DFT results

Na2LiPO4 in Pna21; r2SCAN; calculated band gap: 5.3 eV
PbGe₂O₆ in P3̄1m; r2SCANh; energy of formation: -1.5 eV per atom
Na₃CuMn₂Te₄ in Cm; r2SCAN; largest atomic moment: 4.25 μB; magnetisation: 0.00 T; lead of parallel spins over the best other order: -89.6 meV per magnetic atom
NiMn₁₂Cl₂₆ in P3̄; r2SCAN+U; largest atomic moment: 4.50 μB; magnetisation: 0.76 T; lead of parallel spins over the best other order: -10 meV per magnetic atom
CsLiBe₂As₂ in P3̄m1; r2SCAN+rVV10; calculated least direct gap: 1.21 eV
AgSiBO₄ in R3̄m; HSE06; calculated band gap: 4.0 eV
Cs₂AgBiCl₆ double perovskite; r2SCAN+rVV10; bulk modulus: 31 GPa
CaSn(BO₃)₂ in R3̄c; DD-r2SCANH with spin-orbit coupling; excess of the least direct gap over the band gap by DD-r2SCANH: 0.36 eV
TiAsTe in Immm; PBE; volume: 20 Å³ per atom [observed: volume = 20.00 Å³/atom (153 K, diffraction)]
Rb2TcOF4 in P4/mmm; r2SCAN; energy of formation: -2.6 eV per atom
BaMg₂P₂ in I4/mmm; HSEsol; calculated band gap: 1.2 eV
C2H2N2Se in Cmcm; r2SCAN+D4; energy of formation: 0.2 eV per atom
Rb2FeCrS4 in Fddd; r2SCAN; energy of formation: -1.1 eV per atom
LaScSb in I4/mmm; PBE; density: 5.87 g/cm³; energy above competing phases: -24 meV/atom; cohesive energy: 4.57 eV/atom; states at Fermi level: 1.32 per eV per atom
NiTcF₆ in P2₁/c; r2SCAN+U; density: 4.38 g/cm³; energy above competing phases: 6 meV/atom
Pu₄Ru₃Hg₂ in P3̄m1; PBE; density: 14.59 g/cm³; energy above competing phases: 47 meV/atom; cohesive energy: 3.90 eV/atom; states at Fermi level: 2.84 per eV per atom
NH₄Se₂Cl₃ in P1̄; r2SCAN+D4; energy of formation: -0.5 eV per atom
TiSi in Pm3̄m; PBE; energy of formation: -0.3 eV per atom [observed: TiSi (Pnma): formation enthalpy = -39.2 kcal/mol (298 K)]
Ca₅N₆ in C2/m; r2SCAN; energy of formation: -0.7 eV per atom
α-V₂C; r2SCAN; density: 5.84 g/cm³; energy above competing phases: 9 meV/atom; cohesive energy: 6.22 eV/atom; states at Fermi level: 0.46 per eV per atom [observed: V2C (hexagonal, P63/mmc): density = 5.75 g/cm³ (theoretical (fully dense))]
Cd₃ZnS₄ in P4̄3m; r2SCAN; calculated band gap: 1.7 eV
BiInTe3 in R3m; r2SCAN+rVV10; net moment: 0.0 μB per atom
NaOsO₃ in R3̄c; r2SCAN linear response, mean field; mean-field Néel temperature by linear response: 933 K
K4CdP2 in R-3m; r2SCAN+rVV10; volume: 35 Å³ per atom
GdPd6In in Fm-3m; r2SCAN; energy of formation: -0.7 eV per atom
Cs2MnSnCl6 in Fm-3m; r2SCAN+U; largest atomic moment: 4.48 μB; magnetisation: 0.00 T; lead of parallel spins over the best other order: -5 meV per magnetic atom
CuSbTeSe in P3m1; HSE06+D3; volume: 25 Å³ per atom
RbSrBrCl₂ in P4/mbm; AFQMC on cohesion (against r2SCAN+rVV10); correction by AFQMC to the cohesive energy: -0.06 eV per atom
PbW2O7 in Fmm2; the learned potential PET-MAD, at its own relaxed structure and not DFT's; volume in a learned potential, at its own relaxed structure: 12.81 Å³ per atom; formation energy in a learned potential, at its own relaxed structures: -2.046 eV per atom; energy above rivals in a learned potential, at its own relaxed structures: 133 meV per atom
Fe2O3 in P6/mmm; PBE; volume: 23 Å³ per atom [observed: Fe2O3 (R-3c): volume = 10.06 Å³/atom (diffraction)]
RhF7 in Imm2; r2SCAN; energy of formation: -1.1 eV per atom
CrF2 in C2/c; r2SCAN+U; largest atomic moment: 3.07 μB; magnetisation: 0.00 T; lead of parallel spins over the best other order: -12 meV per magnetic atom [observed: CrF2 (P21/c): ordered moment = 3.96 μB (for Cr, 4.2 K)]